Calculated properties

zinc-blende CdTe by r2SCAN => calculated minimum direct band gap 1.156 eV; vs measured: band gap 1.45 eV (bulk)
cubic CdS (F$\bar{4}$3m) by WC => calculated minimum direct band gap 0.987 eV; vs measured: band gap 2.42 eV (sphalerite, 298 K)
zinc-blende BP, uniaxially strained by -3% along [111] by TPSS => calculated minimum direct band gap 3.354 eV; vs measured: BP (F-43m): smallest direct gap 4.25 eV (film, photo- and electroreflectance)
rhombohedral B$_{6}$P (R$\bar{3}$m) by WC => calculated minimum direct band gap 2.421 eV
NaPF6 (Fm-3m), +4.5% biaxial strain in the (001) plane, other dimensions held by HSE06@PBE => calculated minimum direct band gap 9.472 eV
trigonal AgAlS$_{2}$ (P3m1) by r2SCAN => calculated minimum direct band gap 2.397 eV; vs measured: AgAlS2 (I-42d): band gap 3.13 eV (single crystal, room-temperature gap)
CsK2P (Fm-3m) by GW (G₀W₀@LDA) => calculated minimum direct band gap 1.976 eV
trigonal Pb$_{2}$MgS$_{3}$ (P$\bar{3}$m1) by PBEsol => calculated minimum direct band gap 0.709 eV
CdCl2 (R-3m), +1.2% biaxial strain in the (0001) plane by PBE+D3(BJ) => calculated minimum direct band gap 3.532 eV; vs measured: unstrained CdCl2 (R-3m): band gap 6.4 eV (single crystal, near-normal-incidence reflectance)
rock-salt RbI (Fm$\bar{3}$m), under an applied pressure of 1 GPa by GW (G₀W₀@PBE) => calculated minimum direct band gap 6.085 eV; vs measured: RbI (rocksalt, Fm-3m) at ambient pressure: band gap 6.1 eV
half-Heusler NbFeSb by HSE06 => calculated minimum direct band gap 2.029 eV
tetragonal Ga$_{2}$AlBN$_{4}$ (P$\bar{4}$2m), (001) in-plane biaxial strain of +2.25% by rev-vdW-DF2 => calculated minimum direct band gap 2.764 eV